DFT results

Crystal & Space group & Case & Theory & Mean atomic volume [Å^3/atom] & experimental value \\
\hline
In1 Zr8 & No. 139 & - & GGA-PBEsol & 22.0 & - \\
NiAu2CuSn2 & Immm & at 8 GPa & PET-OMat-S (machine-learned potential) & 17.0 & - \\
GeSi7 & Cm & -0.8% biaxial strain in the (001) plane & GGA-PBEsol & 20.2 & - \\
K2NiF4-type Ba$_{2}$ZrO$_{4}$ & - & (001) in-plane biaxial strain of -4.5% & GGA-PBEsol & 15.6 & unstrained Ba2ZrO4 (I4/mmm): volume 17.16 Å³/atom (diffraction) \\
Ga6 La1 Zn1 & No. 123 & - & r2SCAN+SOC & 19.4 & - \\
WNbC2 & R3m & - & TM & 10.8 & - \\
Ag1 Cu1 La1 Zn3 & No. 187 & - & PET-MAD-S 1.6 (machine-learned potential) & 17.8 & - \\
Cd5 Zn1 & No. 187 & - & optB86b-vdW & 20.7 & - \\
Be5 Cd1 S5 Se1 & No. 156 & - & PET-OMAD-S (machine-learned potential) & 16.2 & - \\
Li1 S2 Y1 & No. 166 & - & WC & 19.7 & - \\
In3Te4 & R-3m & - & r2SCAN+D3(BJ) & 31.0 & - \\
La2 Mg1 & No. 63 & (001) in-plane biaxial strain of -1% & r²SCAN & 33.5 & - \\
Mo2 Si1 & No. 140 & - & PET-MAD-S 1.6 (machine-learned potential) & 14.3 & - \\
Al1 Au2 Zr1 & No. 194 & - & vdW-DF2 & 20.4 & - \\
Hf1 In4 Ta1 & No. 123 & (001) in-plane biaxial strain of +2% & rev-vdW-DF2 & 23.3 & - \\
La2 Mg1 Na1 & No. 25 & - & r²SCAN & 32.8 & - \\
Cu3 P1 Se4 & No. 215 & - & TPSS & 21.1 & Cu3 P1 Se4 (Pmn21): volume 20.45 Å³/atom (diffraction) \\
Cr1 Si2 & No. 70 & - & HSE & 11.4 & Cr1 Si2 (P6422): volume 12.02 Å³/atom (diffraction) \\
Ba1 Ga1 Pd1 Sr1 & No. 160 & at p = 2 GPa & DFT-LDA & 30.3 & - \\
As2 Mg1 O6 & No. 162 & -1.6% [11$\bar{2}$0] uniaxial strain & HSE & 9.9 & - \\
As1 Ga5 In1 N1 P4 & No. 146 & - & GFN1-xTB (tight binding) & 21.4 & - \\
Cs3 Rb1 S2 & No. 115 & - & PET-OMat-S (machine-learned potential) & 45.0 & - \\
CaZn2AlSi & I-4m2 & - & HSE & 18.6 & - \\
Nb1 Pt1 & No. 123 & - & HSE & 15.9 & - \\